First-principles data

When π-BErO3 is calculated with hybrid DFT (HSE06) (remark: 4f levels left out), the calculated band gap is 7.4 eV.
We ran hybrid DFT (HSE06) on P (P63/mmc, no. 194) and found that its calculated band gap is 2.1 eV. In the lab, P (black phosphorus, Cmce) shows a band gap of 0.36 eV (powder, microwave conductivity).
We ran DFT (r2SCAN) on Cu6Sn5 (C2/c) and found that its calculated band gap is 0.0 eV. Experimentally, Cu6Sn5 (C2/c) has a band gap of 0 eV (metallic, no gap).
When AgGaS3Zn (Cm, no. 8) is calculated with r2SCAN+rVV10, the calculated band gap is 1.3 eV.
We ran GW (G₀W₀@HSE06) on alpha-O7V2Zn2 (C2/c, no. 15) and found that its calculated band gap is 4.9 eV.
When Hf2O7Y2 pyrochlore is calculated with DFT (r2SCAN), the calculated band gap is 3.8 eV.
When H2KNaO2 (P21/m, no. 11) is calculated with hybrid DFT (HSE06), the calculated band gap is 5.1 eV.
When CdEu3O (Pm-3m, no. 221) is calculated with DFT (r2SCAN), the calculated band gap is 0.0 eV.
We ran hybrid DFT (HSE06) on AlBeNa3O8Si2 (P21212, no. 18) and found that its calculated band gap is 6.2 eV.
When InPt5Si (P4/mmm, no. 123) is calculated with DFT (r2SCAN), the calculated band gap is 0.0 eV.
We ran hybrid DFT (HSE06) on CaInF5 (C2/c) and found that its calculated band gap is 6.9 eV.
We ran hybrid DFT (HSE06) on kotoite-type B2Cd3O6 and found that its calculated band gap is 3.2 eV.
When beta-NaFeO2-type CdGeN2 is calculated with GW (G₀W₀@HSE06), the calculated band gap is 2.7 eV.
We ran hybrid DFT (HSE06) on Pb2Rb2S3 (I213, no. 199) and found that its calculated band gap is 2.1 eV.
When AgCdInS3 (Cm, no. 8) is calculated with r2SCAN+rVV10, the calculated band gap is 0.6 eV.
When Ba4S5Sn (Cm, no. 8) is calculated with G0W0 with spin-orbit coupling, the calculated band gap is 2.4 eV.
When HgBeS2 (I-42d) is calculated with DFT (r2SCAN), the calculated band gap is 1.9 eV.
We ran DFT (r2SCAN) on AsGaOSr (P63mc, no. 186) and found that its calculated band gap is 1.8 eV.
When BeIn2Te4 (I-4, no. 82) is calculated with hybrid DFT (HSE06), the calculated band gap is 1.7 eV.
We ran hybrid DFT (HSE06) on Ga2SeSi (I-42d, no. 122) and found that its calculated band gap is 1.8 eV.
We ran hybrid DFT (HSE06) on Li2SrSnSe4 (I-42m) and found that its calculated band gap is 2.6 eV.
We ran revTPSS on Co2Si (Pnma, no. 62) and found that its calculated band gap is 0.0 eV. When it is measured, the band gap is 0 eV (metallic, no gap).
We ran hybrid DFT (HSE06) on kurgantaite (SrCaB5O9Cl·H2O) and found that its calculated band gap is 7.2 eV.
When KLiCdO2 (C2/m) is calculated with hybrid DFT (HSE06), the calculated band gap is 2.8 eV.